Calculated properties

Within TASK, tetragonal NaMnAs (space group P4/nmm) (-2.4% isotropic strain within the (110) plane) is found to have an electron effective mass m* of 1.62 m₀. Within DFT-r2SCAN, orthorhombic ZrMoTi₂Si₄ (space group Pmm2) is found to have a ρ of 5.200 g/cc, an average distance from each atom to its closest neighbor of 2.560 Å, a length of lattice vector a of 3.567 Å, a length of lattice vector b of 7.433 Å, a c of 4.761 Å and a mean distance between the molybdenum site and the 10 closest atoms of 2.746 Å. Within DFT-r2SCAN, trigonal HfGeSi₂O₈ (space group P3) is found to have an electron effective mass m* of 0.61 m₀. monoclinic CoRuGeSi (space group P2₁) (with the lattice vectors of CoNiGeSi) was studied in DFT (LDA), where its total magnetic moment per atom equals 0.00 μ_B/atom. A nanosheet of CrOBr (+3% equibiaxial in-plane strain) was studied in DFT-PBEsol, where its electron effective mass m* equals 0.83 m₀. rhombohedral HfGeO₄ (space group R-3m) was studied in WC, where its electron effective mass m* equals 0.38 m₀. Within PBE+U, orthorhombic LiMg₃Gd₄Cd₄ (space group Amm2) is found to have a total magnetic moment per atom of 2.69 μ_B/atom. orthorhombic W₂AlN₃ (space group Immm) (at 8 GPa) was studied in DFT (LDA), where its electronic density of states near the Fermi level (within about 0.2 eV) equals 0.251 states/eV per atom. Within DFT-PBEsol, theta-Al₂O₃ (-4.5% isotropic strain within the (001) plane) (remark: doubtful) is found to have a maximum first-shell Al–neighbour separation r_max of 1.959 Å. In experiments on La2CCl (R-3m), a = 3.878, c = 21.691 Å (diffraction). Within DFT-PBEsol, La2CCl (space group R-3m) is found to have a length of lattice vector a of 3.813 Å, a c of 21.59 Å, a ρ of 5.960 g/cc and an average distance from each atom to its closest neighbor of 2.739 Å. Within RPBE, tetragonal W₃MoO₁₂ (space group P4) ([001] axis strained uniaxially by +2%) is found to have a calculated smallest direct gap of 0.833 eV. As measured, CuTe2I (P21/c) has a volume of 30.99 Å³/atom (diffraction). Within PET-OMAD-S+D3(BJ) (machine-learned potential), monoclinic CuTe₂I (space group P2₁/c) (remark: doubtful: it relaxed to a cell whose proportions differ from the given one's by over 8%) is found to have a cell volume per atom of 26.5 Å³ per atom. Within GFN1-xTB (tight binding), cubic Al₄SbAs₃ (space group P-43m) (+2.25% isotropic strain within the (001) plane) is found to have an elastic strain energy of 4.605 meV/atom and an avg. in-plane stress (+ = tension) of 1.381 GPa. Within HSE06@PBE, a nanosheet of WAsBr (+2% equibiaxial in-plane strain) is found to have a calculated energy gap of 1.34 eV. Within DFT-PBEsol, SiGe5N8 (space group I-4) is found to have an ε_s of 11.6. NbZrO4 (space group P-4m2) was studied in DFT-PBEsol, where its electronic density of states near the Fermi level (within about 0.2 eV) equals 0.635 states/eV per atom. Within TPSS, tetragonal La₂CoTiO₆ (space group P4/mmm) is found to have a total magnetic moment per atom of 0.08 μ_B/atom. rhombohedral Ba₃Au₂ (space group R-3) (+2% isotropic strain within the (0001) plane) was studied in r²SCAN+SOC, where its electronic density of states near the Fermi level (within about 0.4 eV) equals 0.826 states/eV per atom. tetragonal AgAuSn (space group I4/mmm) ([110] axis strained uniaxially by -1.5%) was studied in DFT-PBEsol, where its length of lattice vector a equals 4.060 Å, its c equals 14.31 Å, its ρ equals 11.93 g/cc, its average distance from each atom to its closest neighbor equals 2.785 Å, its shortest Ag–neighbor distance in the first coordination shell equals 2.845 Å and its maximum first-shell Ag–neighbour separation r_max equals 3.149 Å. Within DFT (LDA), monoclinic BaTiO₂S (space group Pm) ([010] axis strained uniaxially by -2.4%) is found to have a cell volume per atom of 17.1 Å³ per atom. Within DFT (LDA), monoclinic SiC (space group Cm) is found to have an electronic density of states near the Fermi level (within about 0.2 eV) of 0.217 states/eV per atom. orthorhombic SrZrO₃ (space group Cmcm) was studied in HSE06@PBE, where its calculated energy gap equals 5.37 eV. cubic ScAl₂ (space group Fd-3m) (with the lattice vectors of DyAl₂) was studied in DFT-PBEsol (remark: doubtful), where its electronic density of states near the Fermi level (within about 0.2 eV) equals 0.638 states/eV per atom. Within DFT-r2SCAN, HfGe (space group F-43m) is found to have a ρ of 7.502 g/cc, an average distance from each atom to its closest neighbor of 2.623 Å, a length of lattice vector a of 6.058 Å and a mean distance between the hafnium site and the 4 closest atoms of 2.623 Å. Within PET-OMat-S (machine-learned potential), orthorhombic Fe₂PtNi (space group Cmmm) is found to have a G_VRH of 96.25 GPa, an aggregate Young's modulus Y (VRH) of 245.2 GPa, a Voigt-Reuss-Hill Poisson ratio ν_VRH of 0.274, a polycrystalline longitudinal sound velocity of 5.088 km s⁻¹, a polycrystalline transverse sound velocity of 2.840 km s⁻¹ and a Debye characteristic temperature from elastic data of 403.4 K. Within DFT-PBE, monoclinic SnSi₂C₃ (space group Cm) (-1.5% isotropic strain within the (001) plane) is found to have a calculated smallest direct gap of 1.224 eV. Within r²SCAN+rVV10, rhombohedral GaAlNAs (space group R3m) (with the lattice vectors of GaAlNSb) is found to have an electronic density of states near the Fermi level (within about 0.2 eV) of 0.240 states/eV per atom. In the lab, NbSe2 (P63/mmc) shows a volume of 21.44 Å³/atom (diffraction). Within PBE+D3(BJ), 2H-NbSe₂ is found to have a cell volume per atom of 20.6 Å³ per atom. When AlSb (F-43m) is measured, the static permittivity is 11 (300 K). wurtzite AlSb (space group P63mc) was studied in r²SCAN+D3(BJ), where its ε_s equals 11.2. Within DFT-PBEsol, monoclinic Pb₂Sn₄S₃Se₃ (space group P2/m) ((001)-plane biaxial strain: +1.6%, cell clamped out of plane) is found to have an average distance from each atom to its closest neighbor of 2.970 Å, a shortest Sn–neighbor distance in the first coordination shell of 2.955 Å and a maximum first-shell Sn–neighbour separation r_max of 2.969 Å. In experiments on V2O3 (R-3c), the ordered moment is 1.2 μB (for V). Within DFT-r2SCAN, karelianite (V₂O₃) (ferromagnetic (10-10) planes stacked antiferromagnetically) is found to have an electronic density of states near the Fermi level (within about 0.4 eV) of 0.457 states/eV per atom and a highest spin moment of any atom of 1.653 μ_B. Within PET-OMat-S (machine-learned potential), ilmenite-type MnNiO₃ (+1.6% isotropic strain within the (0001) plane) is found to have an elastic strain energy of 4.936 meV/atom and an avg. in-plane stress (+ = tension) of 4.936 GPa.